Computed values

Within HSE06 hybrid DFT, PbSnS₂ in #38 (same cell size and shape as PbSnSe₂) is found to have a computed band gap Eg of 1.52 eV. In experiments on unstrained PbSnS2 (Pnma), the optical gap is 1.05 eV. RbBeP in #194 was studied in HSE06 hybrid DFT, where its computed band gap Eg equals 1.57 eV. Within rev-vdW-DF2, InSe (indium monoselenide) in #58 is found to have a computed band gap Eg of 0.21 eV. Experimentally, InSe (rhombohedral, R3m) has a band gap of 1.32 eV (indirect). ZnSnP₁₄ in #62 (-1.5% uniaxial strain parallel to [010]) was studied in r2SCAN0, where its computed band gap Eg equals 2.70 eV. In the lab, unstrained ZnSnP14 (Pnma) shows a band gap of 1.6 eV. ordered Sr₀.₂₅Ca₀.₇₅Cu in #156 (+1% uniaxial strain parallel to [11̄00]) was studied in DFT (PBEsol), where its computed band gap Eg equals 0.00 eV. weberite-type La₃NbO₇ in #62 ((100) biaxial strain, ε = -2.4%) was studied in evGW0@r2SCAN, where its computed band gap Eg equals 4.92 eV. Experimentally, unstrained La3NbO7 (phase not stated) has a band gap of 3.9 eV (powder). ordered Ti₂Mo₀.₅W₀.₅SeTe₅ in #8 (-2% uniaxial strain parallel to [010]) was studied in HSE06 hybrid DFT, where its computed band gap Eg equals 0.00 eV. Within HISS, Tl₃Bi₃Te₅Se in #8 is found to have a computed band gap Eg of 1.00 eV.